Simulation summary

Crystal	Space group	Functional	Result	experimental value
Ni2Cu3Ag3	P-6m2, hexagonal	DFT (PBE)	mass density 8.838 g cm⁻³; mean nearest-neighbour (NN) spacing 2.475 Å; a-axis lattice constant 4.219 Å; unit-cell edge length c 7.698 Å; mean distance between the Ag site and its first-shell neighbors 2.699 Å	-
La2ScRuO6	P4/mmm, tetragonal	DFT (PBEsol)	mass density 6.889 g cm⁻³; mean nearest-neighbour (NN) spacing 2.140 Å; a-axis lattice constant 3.967 Å; unit-cell edge length c 7.965 Å; ⟨dNN⟩ (Ru site, 6-fold coordination) 1.977 Å	-
hexagonal chromium disilicide	-	r2SCAN meta-GGA	mass density 5.168 g cm⁻³; mean nearest-neighbour (NN) spacing 2.452 Å; a-axis lattice constant 4.366 Å; unit-cell edge length c 6.315 Å; ⟨dNN⟩ (Cr site, 10-fold coordination) 2.494 Å	density = 4910 kg/m³ (C40), a = 4.428, c = 6.369 Å (hexagonal C40)
niobium disulfide	P-3m1, trigonal	PBE+D3(BJ)	mass density 4.773 g cm⁻³; mean nearest-neighbour (NN) spacing 2.467 Å; a-axis lattice constant 3.317 Å; unit-cell edge length c 5.732 Å; ⟨dNN⟩ (Nb site, 6-fold coordination) 2.467 Å	NbS2 (P-3m1): a = 3.42, c = 5.938 Å (film, 293 K, synchrotron powder XRD); NbS2 (phase not stated): density = 4.4 g/cm³